Computed values

We ran DFT-HSE06 on La$_{3}$TiAl$_{2}$O$_{9}$ (Cmmm, no. 65) and found that its maximum spin magnetic moment on a single atom is 0.630 μ_B.

We ran PET-OMAD-S (machine-learned potential) on Se substituting for As in rock-salt InAs (Fm-3m) (1 in 16) and found that its substitutional energy is -0.96 eV.

We ran DFT-HSE06 on NaO (C2/m, no. 12) and found that its volume per atom is 13.7 Å³ per atom. Experimentally, NaO (P-62m) has a volume of 12.40 Å³/atom (diffraction).

When a (100)-oriented surface of PdAu$_{2}$In (I$\bar{4}$m2, no. 119) (6.2 Å film) is calculated with DFT-PBEsol, the vacuum work function is 4.71 eV.

When a (110)-oriented surface of Cs$_{2}$Ga$_{2}$As$_{2}$O (C2/m, no. 12) (11.4 Å film) is calculated with DFT-HSE06, the E$_{vac}$ − E$_{VBM}$ is 3.29 eV.

We ran BLYP on a neutral Ge monovacancy (VGe) in monoclinic Ca₂RhGeSn (C2/m, #12) (30-atom cell, from the pure elements) (remark: doubtful: it includes the strain energy of another functional's geometry) and found that its E$_{f}$ is 1.77 eV.

We ran DFT-r2SCAN on a (110)-oriented surface of YSc$_{2}$InN$_{4}$ (Imma, no. 74) (9.2 Å film) and found that its surface formation energy is 1.12 J/m2.

When $\mathrm{Gd_{Nb}}$ in CuAu-type NbIr (1 in 16) is calculated with DFT-PBEsol, the density of states within about 0.4 eV of the Fermi energy is 0.810 states/eV per atom, the spin polarisation near the Fermi level is 0.15 %, the M$_{tot}$ per cell is 7.106 μ_B and the maximum spin magnetic moment on a single atom is 6.897 μ_B.

We ran MS-B86bl on the (010) surface of CoCrP2 (P21/m) (10.7 Å film) (remark: doubtful: it includes the strain energy of another functional's geometry) and found that its surface formation energy is 1.87 J/m2.

We ran MACE-MPA-0 (machine-learned potential) on InGaB2As3Sb (P1) and found that its bulk modulus is 63 GPa.

When In2S3 (Imm2) is calculated with DFT-HSE06, the lattice constant a is 3.976 Å, the cell parameter along the b axis is 12.12 Å, the unit-cell edge length c is 5.666 Å, the mass density is 3.963 g/cm^3, the mean nearest-neighbor separation is 2.438 Å and the shortest interatomic distance is 2.391 Å. In experiments on In2S3 (β, I41/amd), the density is 4.61 g/cm³.

When Ti$_{5}$Co$_{2}$ (P$\bar{1}$, no. 2) is calculated with DFT-PBEsol, the density of states within about 0.4 eV of the Fermi energy is 1.098 states/eV per atom.